First-principles data

beta-titanium was studied in DFT (LDA), where its electronic density of states near the Fermi level (within about 0.2 eV) equals 2.010 states/eV per atom and its ⟨vF⟩ equals 3.266 10⁵ m/s.
AsPO5 in Cc, no. 9 was studied in r2SCAN+D3(BJ)-ATM (remark: doubtful), where its harmonic mean of the directional hole effective masses equals 4.947 m_0.
As measured, unstrained NaH (Fm-3m) has a volume of 14.53 Å³/atom (diffraction). Within DFT (LDA), NaH in Fm-3m (+1% biaxial strain in the (001) plane) is found to have an average volume per atom of 13 Å³ per atom.
VTa3O10 in Amm2, no. 38 (ε_biax = +2.25% in the (100) plane) was studied in PET-MAD-S 1.6 (machine-learned potential), where its strain energy equals 11.74 meV atom⁻¹ and its mean in-plane normal stress in the tension-positive convention equals 4.960 GPa.
GaIn2Sb3 in I-4m2, no. 119 was studied in DFT-PBE, where its compression modulus equals 39 GPa.
Sc7GaN8 in C2/m was studied in DFT-PBEsol (remark: doubtful: it includes the strain energy of another functional's geometry), where its formation energy equals -2.1 eV per atom.
Within DFT (LDA), YLa5O9 in R3, no. 146 (remark: doubtful: it includes the strain energy of another functional's geometry) is found to have a formation energy of -3.7 eV per atom.
Within HSE06@PBE, Zn3S2Se in P3m1 (+1.5% biaxial strain in the (0001) plane) is found to have a calculated electronic band gap of 2.5 eV.